C15 Laves phase CeIr2: theory against experiment

Band gap: calculated: r2SCAN meta-GGA 0.00 eV; DFT (PBEsol) 0.00 eV; DFT (PBE) 0.00 eV | experiment: 0 eV (a metal, no gap)
Lattice constant a: calculated: DFT (PBEsol) 7.527 Å; optB88-vdW 7.634 Å; DFT-LDA 7.482 Å; PBE0 7.636 Å; r2SCAN+D4 7.561 Å; DFT (PBE) 7.622 Å; SCAN 7.528 Å; PBE+D3 7.55 Å; r2SCAN meta-GGA 7.583 Å; BLYP 7.766 Å; optB86b-vdW 7.581 Å; rVV10 7.712 Å; rev-vdW-DF2 7.585 Å; HSE06 hybrid DFT 7.632 Å | experiment: 7.571 Å (C15 Cu2Mg type); 7.581 Å (single crystal, single-crystal X-ray diffraction)